Computed values

trigonal CdS [P3m1]
functional: r2SCAN0
computed bandgap energy: 3.06 eV
measured: CdS (β): band gap 2.5 eV (single crystal)

C6H2Br4 [P21/c]
functional: mBEEF
remark: doubtful: it includes the strain energy of another functional's geometry
enthalpy of formation: 0.01 eV/atom

orthorhombic C₆H₅I₂N [P2₁2₁2₁], (010) plane strained biaxially by +1%
functional: rVV10
hole eff. mass (directional harmonic avg.): 3.492 m0
strain energy E_s: 0.119 meV/atom
average in-plane stress (tensile positive): 0.143 GPa

orthorhombic NTe [Cmcm], unrelaxed symmetry: Cmcm
functional: r2SCAN+rVV10
mean atomic volume: 18.8 Å³/atom

monoclinic SrAg₂SnS₃Se [P2]
functional: HSE
median photon energy of the optical transitions: 6.003 eV

tetragonal Ag₃CuS₂ [I4₁/a]
functional: SevenNet-0 (machine-learned potential)
mean atomic volume: 20.4 Å³/atom
measured: Ag3CuS2 (I41/amd): volume 18.41 Å³/atom (diffraction)

rhombohedral Y₃C [R3̄m]
functional: r²SCAN
mean density of states in a window of roughly ±0.2 eV centred on E_F: 1.111 states/eV per atom
Fermi-surface average of v_F: 1.769 10⁵ m/s

tetragonal Y₂ZnSb₄ [P4̄m2]
functional: r²SCAN
enthalpy of formation: -0.79 eV/atom

W3MoO12 [I4mm], +2.4% uniaxial strain along [100], other dimensions held
functional: GW (G0W0@r2SCAN)
remark: doubtful
extinction coefficient at 589 nm: 0.316

orthorhombic NbHfB₂ [Amm2]
functional: PBEsol+DMFT
remark: doubtful: differences from other cells or methods may come from unequal k-meshes, smearings or other settings
m*/m_band: 1.048

orthorhombic PdGeS [Pca2₁]
functional: PET-MAD-S 1.6 (machine-learned potential)
lowest zone-centre optic mode frequency (negative when imaginary): 105.5 cm-1

γ-InSe
functional: PET-OMAD-S+D3(BJ) (machine-learned potential)
mean atomic volume: 27.3 Å³/atom

tetragonal YbLa₂O₄I [P4/mmm], (001) plane strained biaxially by +2%
functional: HSE
length of lattice vector a: 4.089 Å
cell parameter along the c axis: 9.581 Å
ρ: 6.654 g/cm³
mean nearest-neighbour (NN) spacing: 2.489 Å
min. I–1NN distance: 3.796 Å
longest I–neighbour distance in the first coordination sphere: 4.089 Å

triclinic ordered CuIn₀.₅Al₀.₅S₀.₅Se₁.₅ [P1]
functional: HSE
length of lattice vector a: 5.658 Å
b-axis length: 5.652 Å
cell parameter along the c axis: 6.872 Å
ρ: 4.973 g/cm³
mean nearest-neighbour (NN) spacing: 2.362 Å

rhombohedral Ru₇Co [R3̄m]
functional: PBEsol+SOC
mean density of states in a window of roughly ±0.2 eV centred on E_F: 1.428 states/eV per atom
largest atomic spin magnetic moment: 1.292 μB
largest magnitude of the atomic orbital moment μ_L: 0.081 μB

tetragonal IrNiCuAl [P4mm]
functional: r2SCAN+rVV10
remark: doubtful: it includes the strain energy of another functional's geometry
enthalpy of formation: -0.20 eV/atom

trigonal Ta₃Cr₃C₂N₄ [P3m1]
functional: r²SCAN
ρ: 10.77 g/cm³
mean nearest-neighbour (NN) spacing: 2.106 Å
length of lattice vector a: 3.067 Å
cell parameter along the c axis: 14.74 Å
average of the 6 shortest interatomic distances from the Ta site: 2.183 Å

hexagonal LaCu [P6₃/mmc]
functional: optPBE-vdW
enthalpy of formation: -0.15 eV/atom

rhombohedral Zn₃TlFeO₆ [R3m]
functional: EV93
magnetic moment per atom: 0.27 μB/atom

orthorhombic CS₂ [Cmce], at 0.5 gigapascals
functional: rev-vdW-DF2
remark: doubtful
hole eff. mass (directional harmonic avg.): 0.991 m0

orthorhombic UO₃ [P2₁2₁2₁], [100], [010] shear strain component = +1.8%
functional: GGA-PBEsol
computed bandgap energy: 1.97 eV
measured: unstrained UO3 (phase not stated): band gap 2.3 eV

chalcopyrite MgSiAs2 [I-42d], -4.5% biaxial strain in the (100) plane, other dimensions held
functional: HSE
mean nearest-neighbour (NN) spacing: 2.353 Å
min. Mg–1NN distance: 2.531 Å
longest Mg–neighbour distance in the first coordination sphere: 2.533 Å

orthorhombic Ca₃C [Cmme]
functional: HSE
mean atomic volume: 29.4 Å³/atom

tetragonal Rb₂AgBr₇ [I4/mmm]
functional: PET-MAD-S 1.6 (machine-learned potential)
remark: without LO-TO splitting
maximum zone-center phonon frequency (no LO-TO splitting): 261 cm-1

orthorhombic GaNbF₈ [Cmmm]
functional: rev-vdW-DF2
energy at which optical absorption first reaches 10 per micrometre: 5.415 eV
R(589 nm): 7.219 %
n(589 nm): 1.735
extinction coefficient at 589 nm: 0.000
n(193 nm): 1.544
extinction coefficient at 193 nm: 1.108

tetragonal Mn₂Ir₂Co₂GaSi [P4̄m2], (001) plane strained biaxially by +0.75%
functional: r²SCAN
mean density of states in a window of roughly ±0.2 eV centred on E_F: 0.331 states/eV per atom
spin polarization near the Fermi level: 71.60 %
largest atomic spin magnetic moment: 3.477 μB

AgCu2Al4 [R-3m]
functional: PET-OMAD-S (machine-learned potential)
mean atomic volume: 14.7 Å³/atom

Zr2PtPdGa2 [P-6m2]
functional: HSE
remark: doubtful: it includes the strain energy of another functional's geometry
enthalpy of formation: -0.95 eV/atom

monoclinic Cs₂PbZn₂S₄ [C2/m]
functional: GGA-PBEsol
polycrystalline longitudinal sound velocity: 3.316 km/s
shear sound speed (polycrystalline): 1.905 km/s
Debye temperature from elastic constants: 210.6 K

orthorhombic ordered GeSe₀.₅Te₀.₅ [Pmn2₁], (010) plane strained biaxially by -1.2%
functional: GLLB-SC
computed direct band gap: 0.763 eV

EuGe2-type BaSi₂, (112̄0) plane strained biaxially by -1.5%
functional: PET-OMat-S (machine-learned potential)
mean atomic volume: 25.3 Å³/atom
measured: unstrained BaSi2 (P-3m1): volume 25.20 Å³/atom (diffraction)

orthorhombic Y₃Li₄Ge₄ [Immm], cell parameters taken from Y₃Cu₄Ge₄
functional: HISS
computed bandgap energy: 0.00 eV